Compound & Space group & Theory & Result & lab value \\
\hline
Ga$_{4}$B$_{9}$N$_{9}$Se$_{4}$ & P3m1 & r²SCAN+rVV10 & calculated VBM–CBM gap 2.49 eV & - \\
Sr2FeOsO6 & P4/m & r²SCAN+U & net magnetic moment μ 0.00 μB/atom & - \\
Te$_{2}$S & C2 & r²SCAN+rVV10 & energy above the convex hull of competing phases 19 meV/atom & - \\
Cs$_{2}$AgTaS$_{4}$ & F222 & r²SCAN+rVV10 & heat of formation -1.25 eV atom⁻¹ & - \\
Li$_{9}$Ge$_{2}$ & C2/m & a learned potential, on a structure that the potential relaxed and DFT didn't & mean atomic volume of the structure optimised with a machine-learned potential and not with DFT 15.74 Å³ per atom; MLFF formation energy E$_{form}$ of the MLFF-optimised structure without DFT re-optimisation -0.279 eV atom⁻¹; ΔE$_{MLIP}$ vs. competing phases (MLIP-relaxed, not DFT-relaxed) 26 meV/atom & - \\
BeB$_{2}$Se$_{4}$ & I-42m & r²SCAN & shear modulus G 61 GPa; elastic modulus 147 GPa & - \\
CoNi$_{2}$Be$_{4}$B$_{3}$ & Cmc2$_{1}$ & GGA-PBE & net magnetic moment μ 0.00 μB/atom & - \\
Na2Ba2Te3 & R-3m & GGA-PBE & mean atomic volume 39.1 Å³ per atom & - \\
ordered MnNi$_{2}$Ga$_{0.5}$Al$_{0.5}$ & P4/mmm & r²SCAN & mean atomic volume 12.0 Å³ per atom & - \\
cassiterite (tin dioxide) & - & r²SCAN+rVV10 & shear modulus G 98 GPa; elastic modulus 256 GPa & shear modulus = 101.8 GPa (single crystal, average of measured elastic constants), Young's modulus = 233 GPa \\
Sr$_{2}$ThO$_{4}$ & I4/mmm & r²SCAN+rVV10 & heat of formation -3.27 eV atom⁻¹ & - \\
CoV$_{2}$O$_{5}$ & C2/c & r²SCAN+U & maximum on-site magnetic moment 2.60 Bohr magnetons; saturation magnetic polarisation J$_{s}$ 0.60 T & - \\
Li$_{5}$Fe$_{2}$N$_{4}$ & C2 & r²SCAN & mean atomic volume 9.4 Å³ per atom & - \\
HgAl$_{2}$Te$_{4}$ & I-4 & HSE06 with spin-orbit coupling & HSE06+SOC band gap 1.70 eV; energy separation between the VBM and the split-off band in HSE06 0.910 eV; VBM spin splitting (HSE06) 0.000 meV; VBM Rashba splitting coefficient calculated with HSE06 0.02 eV Å; HSE06 spin splitting at the conduction band minimum 2 meV; HSE06 conduction-band-edge Rashba constant 0.18 eV Å & - \\
GdTe$_{2}$ (gadolinium ditelluride) & Pbcm & r²SCAN & ρ 7.08 g/cm^3; energy above the convex hull of competing phases 43 meV/atom; cohesive energy (E$_{coh}$) 4.21 eV atom⁻¹; electronic DOS g(E$_{F}$) 0.42 per eV per atom & - \\
Ba$_{2}$LaBiO$_{6}$ & R-3 & HSE & calculated VBM–CBM gap 3.65 eV & Ba2LaBiO6 (phase not stated): optical gap = 1.77 eV (powder, square-root (indirect-type) extrapolation, diffuse reflectance) \\